DFT results

Q: What does DFT-PBEsol give for AlGaAsSb (R3m)?
A: The elastic modulus C44 is 29.66 GPa, the Poisson's ratio (Voigt–Reuss–Hill average) is 0.264, the estimated Vickers hardness (empirical correlation) is 4.906 GPa, the v_L (polycrystal) is 4.652 km s⁻¹, the transverse elastic wave velocity in the polycrystal is 2.634 km s⁻¹ and the θ_D^el is 294.3 K.

Task: estimate the DFT (r2SCAN) result for Co2GaAl (Fm-3m).
Answer: cell length a 5.665 Å, crystallographic density D_x 7.840 g/cc and average nearest-neighbor distance 2.453 Å

Task: estimate the DFT (r2SCAN) result for CuHg2GaTe3S (Cm) (+2.4% biaxial strain in the (001) plane).
Answer: V/N 29.2 Å3/atom

Q: What does PET-OMat-S (machine-learned potential) give for Ti4FeNi (P4/mmm)?
A: The enthalpy of formation is -0.28 eV per atom.

Task: estimate the DFT-PBEsol result for La2InN (P63/mmc).
Answer: electronic density of states near the Fermi level (within about 0.2 eV) 1.039 states/eV per atom, G_H 17.19 GPa, aggregate Young's modulus Y (VRH) 47.08 GPa, elastic modulus C11 79.74 GPa, elastic modulus C12 49.18 GPa and elastic modulus C13 44.02 GPa

In experiments on Mo3Si (Pm-3n), the formation enthalpy is -118.4 kJ/mol (298 K, thermochemical tables).
Q: What does TM give for A15 Mo3Si (Pm-3n)?
A: The enthalpy of formation is -0.40 eV per atom.

Task: estimate the PET-OMat-S (machine-learned potential) result for Y4Rh4PbSi3 (I4mm).
Answer: G_H 52.52 GPa, aggregate Young's modulus Y (VRH) 132.5 GPa, maximum zone-centre vibrational frequency of the computational cell 323.4 cm-1, mixing energy relative to YRhSi and YRhPb in the P4/nmm structure 44.94 meV/atom, Poisson's ratio (Voigt–Reuss–Hill average) 0.261 and v_L (polycrystal) 4.727 km s⁻¹

Q: What does DD-RSH-CAM give for SrO2 (C2/c) (at 2.5 GPa)?
A: The calculated direct gap E_g,dir is 7.924 eV.